DFT results

At the r²SCAN+U level, Li2Cr3VO8 (space group P4332) shows a ρ_calc of 4.15 g cm⁻³.

According to PBEsol+DMFT at 600 K, paramagnetic, AcCoBr (space group P-3m1) (double counting: following, kelvin: 600) has a DMFT-calculated electronic gap of the paramagnet of 0.0 eV, a DMFT mass enhancement 1/Z of 1.7, a DMFT Sommerfeld coefficient Cel/T per formula unit of 13.4 mJ/(mol K²), a DMFT long-time local moment along one axis in the paramagnetic state, maximum over sites of 0.4 μB and a maximum DMFT instantaneous local moment √⟨m_z²⟩ of 1.44 μB.

At the r²SCAN+U level, magnesioferrite (magnesium ferrite) shows a computed minimum vertical gap between the valence and conduction bands of 1.99 eV.

At the DFT (r2SCAN) level, K2OsSnH6 (space group Fm-3m) shows a net magnetic moment μ of 0.00 μB/atom.

At the DFT (r2SCAN) level, Mn2RhGe (space group P4/mmm) shows a volume per atom of 14.1 Å3/atom.

At the DFT (r2SCAN) level, La4Sb3 (space group I-43d) shows a net magnetic moment μ of 0.00 μB/atom.

In the lab, Bi (R-3m) shows a volume of 34.99 Å³/atom (4 K, diffraction). At the DFT (r2SCAN) level, Bi (space group Im-3m) (no spin) shows a volume per atom of 31.1 Å3/atom.

At the hybrid DFT (HSE06) level, LuAlO3 (LuAP) (space group R-3c) shows a computed energy band gap of 7.05 eV.